First-principles data

formula, symmetry, system, functional, calculated VBM–CBM gap [eV], measured
A15 V3Sn, -, -, hybrid DFT (HSE06), 0.00, "band gap 0 eV (a metal, no gap)"
Ni1 Sc3 Zn2, Cmmm, "(010)-oriented surface, 13.7 Å thick", hybrid DFT (HSE06), 0.00, -
Ca4 Ir1 Pt1, C2/c, -, DFT (r2SCAN), 0.00, -
Hf2Zr3C2N3, I4/mmm, "(001) surface, 11.4 Å film", hybrid DFT (HSE06), 0.00, -
Br2 Pb2 S1, R-3m, -, hybrid DFT (HSE06), 2.11, -
Cd1 Pb2 S1 Te2, P-3m1, -, r2SCAN+rVV10, 0.51, -
Al3 Ga2 O8, C2/m, -, HISS, 0.00, -
S6 Sc5 Y1, C2/m, "(010)-oriented surface, 5.5 Å thick", hybrid DFT (HSE06), 0.00, -
Fe5CoAu2N2, I4/mmm, -, PBEsol+DMFT, 0.00, -
Zn4SiGeO8, I-4, -, DD-PBE0, 5.18, -
CoNi2Cu2Al5, P4mm, -, DFT (LDA), 0.00, -
In1 O1 Sc1, R-3m, "(11-20)-oriented surface, 10.3 Å thick", hybrid DFT (HSE06), 0.00, -
Au1 Ir2 Mg3 Y3, -, "(10-10) film, ~13 Å thick, indexed on the ordered crystal's axes", hybrid DFT (HSE06), 0.00, -
TiTaMo2, Cmcm, "(001) surface, 9.0 Å film", hybrid DFT (HSE06), 0.00, -
Au1 Ir1 Nb5 V1, Pmm2, -, DFT (PBEsol), 0.00, -
As1 Rb3 S4, I-43m, -, hybrid DFT (HSE06), 3.42, -
Ca2 Ru1 Zn6, P-3m1, -, hybrid DFT (HSE06), 0.00, -
Eu1 Ge3 Pt1, I4mm, "(100)-oriented surface, 4.4 Å thick", hybrid DFT (HSE06), 0.00, -
shcherbinaite (V2O5), -, -, HSE06+D3, 3.57, band gap 2.2 eV
Al8 As1 P3 Sb4, C2, -, rSCAN, 1.48, -
HgZn2S3, R3m, "(11-20) surface, 7.8 Å film", WC, 1.99, -
FeB, Cmcm, "(100) surface, 8.5 Å film", DFT (LDA), 0.00, "bulk FeB (Pnma): band gap 0 eV (a metal, no gap)"
As1 Fr1 Li2, -, "(010) film, ~14 Å thick, indexed on the ordered crystal's axes", hybrid DFT (HSE06), 1.19, -
Ge2SeTe, -, sheet, hybrid DFT (HSE06), 0.87, -
As2 S6 Sn3, P-3, "(10-11)-oriented surface, 8.8 Å thick", hybrid DFT (HSE06), 1.77, -
Al1 Pd8, I4/mmm, -, DFT (LDA), 0.00, -
ordered Ga0.4Al0.6P, C2, "(100)-oriented surface, 12.9 Å thick", hybrid DFT (HSE06), 1.12, -
GaSe, Cm, -, HSE06+D3(BJ), 1.70, GaSe (phase not stated): band gap 2.0 eV (approximate value)
Fe1 Pt5 Zn4, P4/mmm, "(110)-oriented surface, 7.9 Å thick", HISS, 0.00, -
Ag2 Hg1 Se1 Si1 Te3, Cm, "(010)-oriented surface, 8.8 Å thick", HISS, 2.18, -
hexagonal Lu2O3, -, -, DFT (PBEsol), 3.82, Lu2O3 (Ia-3): band gap 5.5 eV (optical edge)
Ag1 Ir1 Mo1 W1, Pmma, "(100)-oriented surface, 8.9 Å thick", HSEsol, 0.00, -